First-principles data

At the PET-OMAD-S (machine-learned potential) level, GaAlNAs (11-20) (P3m1) (3.6 Å film) shows a γ_surf of 0.20 J m⁻².

At the GGA-PBEsol level, a (001) slab of indium (about 12 Å thick, with Ti for the outermost In) shows a work function φ of 3.78 eV.

At the LDA level, monoclinic cobalt monogermanide (100) (C2/m) (11.3 Å film) shows an average nearest-neighbour interatomic distance of 2.318 Å, a z_max − z_min of the slab's atomic positions of 9.964 Å and a smallest interatomic separation of 2.251 Å.

At the r²SCAN level, SiGe2 (C222_1) shows a mixing energy relative to Ge and Si in the P43212 structure of 20.59 meV per atom.

At the RPBE level, a neutral O interstitial in Al2SiO5 (Pnnm) (32-atom cell, from the pure elements) (remark: doubtful: it includes the strain energy of another functional's geometry) shows a formation energy E_f of 2.52 eV.

According to HSE06@PBE, corundum-type gallium oxide (0001) (9.0 Å film) has an ionization energy of 8.28 eV.

At the GGA-PBEsol level, aluminum nitride (10-10) (8.1 Å film) shows a γ_surf of 2.29 J m⁻².

According to HSE, a nanosheet of 4H-tin disulfide (2 layers) has a calculated minimum direct band gap of 2.595 eV. Experiment gives bulk SnS2 (CdI2 type, P-3m1) a smallest direct gap of 2.88 eV (single crystal, forbidden direct transitions, optical absorption).

According to GGA-PBE, a neutral As-on-In antisite in InAl2P2As (Imm2) (30-atom cell) has a calculated widest band gap in the vicinity of the Fermi level of 0.497 eV and a calculated E_LUMO − E_HOMO of 0.497 eV.

At the LDA level, nickel monosilicide (001) (Pmmn) (14.0 Å film) shows a mean density of states in a window of roughly ±0.2 eV centred on E_F of 0.407 states/eV per atom.

At the PET-OMAD-S (machine-learned potential) level, the (010) surface of LiB2C4 (Amm2) (3.9 Å film) shows a γ_surf of 3.79 J m⁻².

At the GGA-PBE level, Na2TaNbO6 (R3) shows a formation enthalpy of -2.57 eV per atom.

At the GGA-PBE level, AgPdAl2 intermetallic (Fm-3m) shows a lattice parameter along the a axis of 6.269 Å, a mass per unit volume of 7.232 g/cm3, an average nearest-neighbour interatomic distance of 2.715 Å and a smallest interatomic separation of 2.715 Å.

At the revTPSS level, cubic CsO4Cl (F-43m) shows a calculated bandgap of 6.10 eV.

At the r²SCAN+D4 level, ordered In0.5Ga0.5Se (R3m) (remark: doubtful: it includes the strain energy of another functional's geometry) shows a formation enthalpy of -0.64 eV per atom.

At the LDA level, ZrTiO4 (C2/m) (remark: doubtful: it includes the strain energy of another functional's geometry) shows a formation enthalpy of -3.54 eV per atom. Measurements on ZrTiO4 (alloy, Pbcn) find a formation enthalpy of -2024 kJ/mol (298.15 K, oxide-melt solution calorimetry).